- 3R-silver indium oxide: PBEsol (remark: doubtful: the gap is so narrow that the bands may be inverted) electron effective mass 0.30 mₑ
- hexagonal LiTaTe2 (space group P63/mmc): WC directionally averaged hole effective mass (harmonic mean) 0.814 mₑ, Hill shear modulus 38.37 GPa, E_Hill 94.96 GPa, elastic modulus C11 126.3 GPa, elastic modulus C12 36.05 GPa
- cubic PoSe3 (space group Im-3m): r²SCAN+SOC calculated bandgap 0.00 eV
- tetragonal ordered In0.2Al0.8Sb0.4As0.6 (space group I-4m2): optB86b-vdW directionally averaged hole effective mass (harmonic mean) 0.148 mₑ
- cubic InSnSb (space group F-43m): r2SCAN cell volume per atom 30.9 Å^3/atom
- tetragonal lithium gallium diselenide (LiGaSe2) (space group I-42d): vdW-DF-C09 (remark: doubtful: it includes the strain energy of another functional's geometry) heat of formation -0.92 eV/atom
- monoclinic MoPt2S6 (space group C2/m): vdW-DF-C09 density of states N(E) averaged over approximately EF ± 0.2 eV 0.383 states/eV per atom, spin polarization ratio near the Fermi energy 15.48 %, max. atomic spin moment ms 1.114 μ_B
- tetragonal MgCu2Ga (space group I-4m2): r2SCAN density of states N(E) averaged over approximately EF ± 0.2 eV 0.288 states/eV per atom, mean magnitude of the group velocity on the Fermi surface 9.140 10⁵ m/s
- tetragonal cobalt distannide (CoSn2) (space group I4/mcm), uniaxial strain ε = +2% along [100]: PBEsol cell volume per atom 17.9 Å^3/atom [measured: unstrained CoSn2 (I4/mcm): volume 18.42 Å³/atom (diffraction)]
- cubic Ta3Sn (space group Pm-3n), uniaxial strain ε = +1% along [111]: r2SCAN density of states N(E) averaged over approximately EF ± 0.2 eV 1.052 states/eV per atom, strain energy per atom 0.577 meV per atom, uniaxial stress σ (positive in tension) 0.868 GPa
- rhombohedral Ag4CuCl5 (space group R3m), (0001) biaxial strain, ε = +2.4%: r2SCAN electron effective mass 0.30 mₑ
- tetragonal TiMnPt2 (space group P4/mmm), in the unit cell of ZrMnPt2: WC atomic orbital magnetic moment (most magnetic element) 0.048 μ_B
- monoclinic ordered Sc0.5Al0.25Ga0.25N (space group Pm), at a pressure of 20 GPa: PBEsol lattice parameter a 6.052 Å, b-axis lattice constant 3.321 Å, length of lattice vector c 8.572 Å, density 4.677 g/cc, average distance from each atom to its closest neighbor 1.910 Å, minimum first-shell distance around N 1.852 Å
- S (space group P3221), +3% biaxial strain in the (11-20) plane: B3LYP calculated min. direct gap 3.523 eV
- orthorhombic ordered Sr2InHg3Sn1.5Ge2.5 (space group Fmm2): HSE06 heat of formation -0.27 eV/atom
- purple plague (AuAl2) (space group Fm-3m), +1.5% shear strain between [001] and [110]: PBEsol calculated bandgap 0.00 eV [measured: unstrained AuAl2 (Fm-3m): band gap 0 eV (a metal, no gap)]
- trigonal dibismuth tritelluride (Bi2Te3) (space group P-3m1), (0001) biaxial strain, ε = -1%: r²SCAN+D3(BJ) calculated bandgap 0.96 eV [measured: unstrained Bi2Te3 (Sb2Te3 type): band gap 0.13 eV (single crystal, 290 K, indirect, nearly intrinsic crystal, optical transmission)]
- NdCN2F (space group Cmcm): SevenNet-0 (machine-learned potential) heat of formation -1.69 eV/atom
- tetragonal Ba2ZrSnO6 (space group P4/mmm): PBEsol wavenumber of the lowest-lying optical phonon at the Brillouin zone centre (negative if imaginary) 83.46 1/cm, average high-frequency dielectric constant 4.768, mean long-wavelength refractive index 2.184, signed birefringence (nε − nω) 0.006
- monoclinic C8H18N2O4 (space group C2/m): HSE06+D3(BJ) calculated min. direct gap 7.084 eV
- CrAl (space group Fd-3m), -1.5% biaxial strain in the (110) plane: PBEsol+SOC max. atomic spin moment ms 1.188 μ_B, max. abs. orbital moment on a single atom 0.003 μ_B
- orthorhombic InGaNAs (space group Pmm2): SCAN+rVV10 density of states N(E) averaged over approximately EF ± 0.4 eV 0.125 states/eV per atom
- rhombohedral ordered Zr2In0.5Ga0.5C (space group R-3m): PBEsol bulk modulus B0 131 GPa
- rhombohedral CaAu4P2 (space group R-3m): r2SCAN cell volume per atom 19.1 Å^3/atom
- HfZrS2Se2 (space group P2/m): r²SCAN+D3(BJ) Hill shear modulus 25.28 GPa, E_Hill 61.62 GPa, Poisson's ratio (Hill) 0.219
- orthorhombic FeCo3Ni2 (space group Amm2): HISS density of states N(E) averaged over approximately EF ± 0.2 eV 0.248 states/eV per atom, spin polarization ratio near the Fermi energy -21.84 %, max. atomic spin moment ms 3.232 μ_B
- KRb3Li4Te4 (space group I4mm), -0.5% biaxial strain in the (001) plane: LDA calculated min. direct gap 2.422 eV
- Ni9AlSn2 (space group I4/mmm), I4/mmm order with 67% unlike pairs: PET-OMat-S (machine-learned potential) heat of formation -0.25 eV/atom
- Na2AuCoO4 (space group Pm), at 8 GPa: PBEsol max. atomic spin moment ms 1.453 μ_B
- triclinic MnTe5F (space group P-1): HSE06 calculated bandgap 0.00 eV
- rhombohedral In4Cd3 (space group R-3m), at a pressure of 4.5 GPa: mTASK (remark: doubtful) density of states N(E) averaged over approximately EF ± 0.2 eV 0.348 states/eV per atom
- monoclinic Al5S6 (space group C2/m), in the unit cell of Sc5S6: r2SCAN density of states N(E) averaged over approximately EF ± 0.4 eV 0.222 states/eV per atom